{"compound": "C8H8N2O2", "space_group": "C2/c", "system": "at 3 GPa", "method": "rVV10", "volume per atom [Å3/atom]": 8.0, "experiment": "C8H8N2O2 (C2/c) at ambient pressure: volume 9.38 Å³/atom (133 K, diffraction)"}
{"compound": "BAl₃P₂As₂", "space_group": "Cmm2", "method": "LDA", "volume per atom [Å3/atom]": 18.7}
{"compound": "Hf₃Co₂Li₃", "space_group": "P6̄2m", "method": "AM05", "remark": "doubtful: it includes the strain energy of another functional's geometry", "formation energy [eV per atom]": 0.00}
{"compound": "AgAuNiSn", "space_group": "P3m1", "system": "pressurized to 10 GPa", "method": "LDA", "volume per atom [Å3/atom]": 15.6}